Simulation summary

| Crystal | Space group | System | Theory | Remark | Average volume per atom [Å^3/atom] | expt. |
|---|---|---|---|---|---|---|
| CaIn2O4 | I4/mmm | - | r2SCAN+D3(BJ) | - | 13.0 | - |
| Co₂Ag₂Cu | R3m, No. 160 | - | r2SCAN | - | 13.9 | - |
| W₄Ir₂PtAg | Pmm2, No. 25 | under biaxial strain of -1% in the (001) plane | PET-MAD-S 1.6 (machine-learned potential) | - | 15.1 | - |
| InBi | P4/mmm, No. 123 | P = 4 GPa | PET-OMAD-S (machine-learned potential) | doubtful: it relaxed to a cell whose proportions differ from the given one's by over 8% | 26.4 | InBi (P4/nmm) at ambient pressure: volume = 29.88 Å³/atom (diffraction) |
| Sr₂LiAgP₂ | Pmm2, No. 25 | - | PBEsol | - | 22.3 | - |
| CoPSe | P2₁3, No. 198 | - | r2SCAN | - | 14.5 | - |
| Ru3GaGe2 | P6/mmm | P6/mmm order with 60% unlike pairs | PET-OMAD-S (machine-learned potential) | - | 16.3 | - |
| Ca₃STe₂ | P3̄m1, No. 164 | - | HSE06 | - | 29.1 | - |
| NiGeO3 | R-3 | R-3 order with 62% unlike pairs | rigid-ion Morse (force field) | not the ground state | 9.9 | - |
| orthorhombic Cu₂ZnSiSe₄ | - | under biaxial strain of +1% in the (010) plane | PBEsol | - | 21.0 | - |
| InAt | Fm3̄m, No. 225 | - | PET-MAD-S 1.6 (machine-learned potential) | - | 43.1 | - |
| Sr₃Pb₂O₇ | I4/mmm, No. 139 | - | r2SCAN | - | 15.8 | - |